Computed values

HSE06 run on LuBiO3 [Cc], Sb substituting for Bi (3-fold site), 1 in 8 (remark: doubtful: it includes the strain energy of another functional's geometry) finished: ΔE_sub = -0.36 eV
HSE06 run on Hf5Pd3(110) slab [P4/mmm, tetragonal], slab thickness = 9.1 Å finished: density of states N(E) averaged over approximately EF ± 0.2 eV = 0.540 states/eV per atom
PBEsol run on LaSc3Zn4 [P4/mmm, tetragonal], magnesium substituting for scandium (Mg_{Sc}) (site 2 of 3), substitution level 1/12 finished: ΔE_sub = 0.21 eV
PBEsol run on AlN2W [P3m1, trigonal], neutral vacant aluminum site (Va_{Al}) (site 1 of 2), 32-atom simulation cell finished: density of states N(E) averaged over approximately EF ± 0.4 eV = 0.306 states/eV per atom
MS-B86bl run on Au4BiPd5(110) slab [P4/mmm, tetragonal], slab thickness = 9.5 Å finished: density of states N(E) averaged over approximately EF ± 0.2 eV = 0.651 states/eV per atom
HSE06+D3(BJ) run on S2Si [P21/c, monoclinic], molybdenum substituting for silicon (Mo_{Si}), substitution level 1/12 finished: computed largest eigenvalue gap in the neighborhood of the Fermi level = 1.905 eV, computed gap between the highest occupied and lowest unoccupied levels = 1.905 eV, cell spin magnetic moment = 2 Bohr magnetons, maximum site-projected spin moment = 1.343 Bohr magnetons
PBEsol run on Al3In2RhY3 [P-62m, hexagonal] finished: V/N = 21.2 Å^3/atom
r2SCAN run on Al2Mg2S2Se3, neutral vacant selenium site (Va_{Se}) (3-fold site) in a sheet, 36-atom simulation cell finished: ionization potential = 5.06 eV
r2SCAN run on tetragonal F3KMn [I4/mcm, tetragonal], gold substituting for manganese (Au_{Mn}), substitution level 1/8 finished: computed largest eigenvalue gap in the neighborhood of the Fermi level = 1.527 eV, computed gap between the highest occupied and lowest unoccupied levels = 0.000 eV
PET-OMat-S (machine-learned potential) run on AsSr2 [I4/mmm, tetragonal], germanium substituting for arsenic (Ge_{As}), substitution level 1/10 finished: ΔE_sub = 1.14 eV
r2SCAN run on TiPdZn2 [F-43m], (110) surface, 4.3 Å film finished: work function = 4.41 eV
PBEsol+DMFT run on AlGa2Ru3(010) slab [Cmmm, orthorhombic], slab thickness = 6.3 Å finished: maximum long-time d-shell magnetic moment in the paramagnetic phase = 0.203 Bohr magnetons, maximum equal-time d-shell moment = 1.503 Bohr magnetons, m*/m_band = 1.269
HSEsol run on Au6Ba2MgSi [R-3m, rhombohedral] finished: computed bandgap energy = 0.00 eV
MS1 run on NaCuTiF6 [P312] finished: V/N = 12.4 Å^3/atom
vdW-DF-cx run on Al4As4GaSb [C2, monoclinic] finished: computed bandgap energy = 1.02 eV
r2SCAN+SOC run on AlCuNb(110) slab [I4mm, tetragonal], slab thickness = 12.2 Å finished: work function = 4.22 eV
PBEsol run on GdOSn [P4/nmm, tetragonal], neutral vacant oxygen site (Va_{O}), 24-atom simulation cell finished: average nearest-neighbor outward relaxation at the defect site = 0.110 Å, max. displacement of host atoms = 0.113 Å
LAK run on GaNbO4 [Pnc2, orthorhombic] finished: computed direct band gap = 3.899 eV
PBEsol run on GeLaPt2 [Cmcm, orthorhombic] finished: ΔHf = -0.99 eV/atom
HSEsol run on In3Pd4 [R-3, rhombohedral] finished: density of states N(E) averaged over approximately EF ± 0.4 eV = 0.288 states/eV per atom
r2SCAN+SOC run on Cu10MgSr [Pmmm, orthorhombic], neutral vacant copper site (Va_{Cu}) (site 4 of 5), 24-atom simulation cell finished: density of states N(E) averaged over approximately EF ± 0.4 eV = 0.332 states/eV per atom
r2SCAN run on AuGa2La [R-3m, rhombohedral] finished: lattice parameter along the a axis = 4.355 Å, c = 16.22 Å
PET-OMat-S (machine-learned potential) run on alpha′-Ag3In finished: V/N = 19.0 Å^3/atom; vs measured: volume = 17.79 Å³/atom (diffraction)
r2SCAN run on Ca2CdSb2(001) slab [Pnma, orthorhombic], slab thickness = 8.7 Å finished: electron affinity χ = 2.61 eV